{"formula": "Na2SnWO6", "sg": "No. 148", "case": "+1.5% biaxial strain in the (0001) plane", "xc": "HSE06@PBE", "calculated band gap [eV]": 4.57}
{"formula": "FeIrMn2", "sg": "No. 225", "case": "+1% uniaxial strain along [001]", "xc": "MS2", "calculated band gap [eV]": 0.00}
{"formula": "MgZn5O6", "sg": "Cm", "case": "-3% uniaxial strain along [100]", "xc": "HSE06@PBE", "calculated band gap [eV]": 2.94}
{"formula": "K2TaNbO6", "sg": "No. 225", "experimental value": "KTa0.5Nb0.5O3 (alloy): band gap = 3.6 eV", "xc": "PBEsol", "calculated band gap [eV]": 1.77}
{"formula": "Zr3Ti3C4", "sg": "No. 156", "xc": "PBE", "calculated band gap [eV]": 0.00}
{"formula": "WMo3N4", "sg": "No. 2", "xc": "PBE", "calculated band gap [eV]": 0.00}
{"formula": "Ba2BiVO6", "sg": "No. 123", "xc": "HSE06", "calculated band gap [eV]": 0.00}
{"formula": "WRuS4", "sg": "No. 14", "case": "at 5 GPa", "xc": "WC", "calculated band gap [eV]": 0.00}
{"formula": "SnGeBi2Se5", "sg": "R3m", "xc": "LDA", "calculated band gap [eV]": 0.00}
{"formula": "w-boron nitride", "case": "+2% uniaxial strain along [11-20]", "experimental value": "unstrained BN (phase not stated): band gap = 6.4 eV (300 K, indirect)", "xc": "PBE", "calculated band gap [eV]": 5.18}
{"formula": "GeSiC2", "sg": "P63mc", "case": "on the lattice of TiSiC2", "xc": "GW (G0W0 from PBEsol)", "calculated band gap [eV]": 2.62}
{"formula": "SrAl2HfO6", "sg": "No. 121", "case": "on the lattice of BaAl2HfO6", "xc": "PBEsol", "calculated band gap [eV]": 3.21}
{"formula": "HfTiZr2O8", "sg": "P-42m", "xc": "HSE06", "calculated band gap [eV]": 5.07}
{"formula": "fcc copper", "case": "+1.6% biaxial strain in the (001) plane", "experimental value": "unstrained Cu (Fm-3m): band gap = 0 eV (a metal, no gap)", "xc": "r2SCAN", "calculated band gap [eV]": 0.00}
{"formula": "B6N5P", "sg": "No. 155", "case": "at 1 GPa", "xc": "HSE06@PBE", "calculated band gap [eV]": 2.57}
{"formula": "WMo2ReS8", "sg": "No. 156", "case": "+2% biaxial strain in the (0001) plane", "xc": "PBE+D3(BJ)", "calculated band gap [eV]": 0.00}
{"formula": "Cd6SSe5", "sg": "No. 156", "xc": "PBE+D3(BJ)", "calculated band gap [eV]": 0.65}
{"formula": "Li5AgO2S", "sg": "P4/mmm", "case": "-0.75% uniaxial strain along [100]", "xc": "PBE0@PBE", "calculated band gap [eV]": 4.28}
{"formula": "Zn2GeSiN4", "sg": "No. 7", "case": "+1% biaxial strain in the (100) plane, other dimensions held", "xc": "HSE06@PBE", "calculated band gap [eV]": 3.76}
{"formula": "K4PBr", "sg": "No. 166", "xc": "PW91", "calculated band gap [eV]": 0.00}
{"formula": "NiSi2", "sg": "Fm-3m", "case": "-4.5% uniaxial strain along [001]", "xc": "r2SCAN", "calculated band gap [eV]": 0.00}
{"formula": "Cd2SeTe", "sg": "No. 160", "xc": "PBEsol", "calculated band gap [eV]": 0.17}
{"formula": "Pb2BiNbO6", "sg": "No. 38", "xc": "LAK", "remark": "doubtful: the k-points may have missed a band edge, or a crossing of bands", "calculated band gap [eV]": 2.17}
{"formula": "Sr2MnN2F2", "sg": "No. 139", "case": "at 10 GPa", "xc": "PBE", "calculated band gap [eV]": 0.00}